Calculated properties

zinc blende ZnSe by DFT-LDA (remark: without LO-TO splitting) → highest optical phonon frequency at Γ 218 1/cm [experimental value: highest zone-centre phonon = 205 cm⁻¹ (zinc blende, powder, 300 K, Raman scattering)]